{"formula": "LuScMn4C4", "sg": "F222, #22", "case": "(001) plane strained biaxially by +3.6%", "xc": "HSE06", "mean atomic volume [Å3/atom]": 11.0}
{"formula": "Ta4AuC2P", "sg": "P-6m2", "xc": "r2SCAN", "mean atomic volume [Å3/atom]": 14.2}
{"formula": "MgBe2Zn2S5", "sg": "R3m", "case": "R3m order with 30% unlike pairs", "xc": "PBEsol", "mean atomic volume [Å3/atom]": 17.8}
{"formula": "Cu2AuGaSe4", "sg": "I-42m, #121", "xc": "r2SCAN", "mean atomic volume [Å3/atom]": 22.2}
{"formula": "ordered Cd0.5Hg0.5S", "sg": "R3m, #160", "case": "(10-10) plane strained biaxially by -0.75%", "xc": "SevenNet-l3i5 (machine-learned potential)", "mean atomic volume [Å3/atom]": 26.5}
{"formula": "CaNi2Sb2O4Se2", "sg": "I4/mmm, #139", "case": "[110] axis strained uniaxially by +1.2%", "xc": "rev-vdW-DF2", "mean atomic volume [Å3/atom]": 16.5}
{"formula": "ordered GaAs0.2Sb0.8", "sg": "I-4, #82", "xc": "r2SCAN", "mean atomic volume [Å3/atom]": 27.5}
{"formula": "S", "sg": "Cmcm", "xc": "HSE06+D3", "mean atomic volume [Å3/atom]": 25.8, "expt.": "S (Fddd): volume 25.76 Å³/atom (298 K, diffraction)"}